First-principles data

[DFT (PBEsol)] cubic boron arsenide (F-43m), (001) in-plane biaxial strain of -2.4%: m_h* (harmonic average over directions) = 0.226 m_e, G_VRH = 134.1 GPa, Hill-averaged Young's modulus = 315.6 GPa, total energy per atom referenced to zero strain = 16.30 meV per atom, half-trace of the in-plane stress tensor (compression negative) = -8.190 GPa [measured: unstrained BAs (cubic, F-43m): Young's modulus 388 GPa (single crystal); unstrained BAs (zinc blende, F-43m): shear modulus 128 GPa (single crystal, from measured elastic constants)]